First-principles data

Compound & Symmetry & Functional & Result & measured \\
\hline
monoclinic LaCrO4(OH) & P21/c & r²SCAN & number of electrons in occupied 5d states per La atom 1.0; band center ε_5d − E$_{VBM}$ of occupied La states -2.64 eV; number of electrons in occupied 4f states per La atom 0.2; band center ε_4f − E$_{VBM}$ of occupied La states -1.74 eV; number of electrons in occupied 3d states per Cr atom 3.9; band center ε_3d − E$_{VBM}$ of occupied Cr states -3.74 eV & - \\
hexagonal SrNi$_{2}$Ir$_{3}$ & P6/mmm, No. 191 & r²SCAN & bulk modulus 195 GPa & - \\
orthorhombic Tl$_{3}$CuO$_{2}$ & Pnnm, No. 58 & r2SCAN+rVV10 & ΔH$_{f}$ -0.54 eV atom⁻¹ & - \\
tetragonal InS (indium monosulfide) & I4/mmm, No. 139 & r²SCAN & density ρ 5.46 g/cm^3 & InS (Pnnm): density = 5.18 g/cm³ \\
rhombohedral Sc$_{3}$HfAu$_{4}$ & R$\bar{3}$m, No. 166 & r²SCAN & N(E$_{F}$) 0.73 per eV per atom & - \\
hexagonal AgCrSe$_{2}$ (silver chromium diselenide) & P6$_{3}$/mmc, No. 194 & HSE06 & calculated bandgap energy 1.25 eV & AgCrSe2 (ordered layered phase, R3m): band gap = 0.5 eV (single crystal, optical conductivity from reflectivity) \\
C18H16FNO2S2 & P-1 & HSE06 & calculated bandgap energy 4.16 eV & - \\
orthorhombic Pd$_{4}$Ag$_{3}$Au$_{4}$ & Immm, No. 71 & r²SCAN & unscreened plasma energy of the conduction electrons 5.56 eV; minimum unscreened ħω_p over polarizations 4.72 eV; plasmonic figure of merit −ε′/ε″ at 633 nm 0.35; percentage of solar radiation absorbed by an opaque slab 35 %; fraction of daylight transmitted by a 10-nm-thick film 28 %; hyperbolic window width 0.00 eV & - \\
NaTlCd2O4 & I4/mmm & r²SCAN & energy offset between the first and second valence bands 0.12 eV & - \\
tetragonal Sc$_{5}$Ag$_{4}$Ga & P4/mmm, No. 123 & r²SCAN & L* value 71; CIELAB a* 5; b* value 2; C* (CIELAB color) 5 & - \\
monoclinic Na$_{3}$Sr$_{2}$MoO$_{6}$ & C2/m, No. 12 & r2SCAN+U shifted to the HSE06 gap & calculated blueshift of the absorption onset from the bandgap 1.52 eV; photon energy at which the direct absorption coefficient reaches 10 μm⁻¹ 3.88 eV; direct contribution to the absorption coefficient at 589 nm 0.0076 per μm; η$_{max}$ of an ideal 0.5 μm thick solar cell (direct transitions only) 5.3 % & - \\
monoclinic Ba$_{2}$Pt$_{2}$In & C2/c, No. 15 & r²SCAN & V$_{zz}$(Ba) -12.2 ×10²¹ V/m²; electric field gradient asymmetry η at the barium nucleus 0.98; size of the Ba NMR quadrupolar coupling C$_{Q}$ 69.6 MHz; highest Ba NQR frequency 40.0 MHz; V$_{zz}$(In) -4.13 ×10²¹ V/m²; electric field gradient asymmetry η at the indium nucleus 0.24 & - \\
triclinic Pd$_{2}$Pt$_{2}$Cu$_{5}$ & P$\bar{1}$, No. 2 & r²SCAN & average volume per atom 13.2 Å³ per atom & - \\
orthorhombic La$_{2}$In$_{3}$Al & Fmmm, No. 69 & r²SCAN & ⟨V$_{Bader}$⟩(La) 25.3 Å3; ⟨V$_{Bader}$⟩(In) 30.7 Å3; ⟨V$_{Bader}$⟩(Al) 21.7 Å3 & - \\
monoclinic Sr$_{2}$Ga$_{2}$Al$_{3}$ & C2/m, No. 12 & r²SCAN & ρλ along the worst axis 30.9 ×10⁻¹⁶ Ω m² & - \\
Y2Pd9Cu & P4/mmm & r²SCAN & calculated bandgap energy 0.00 eV & - \\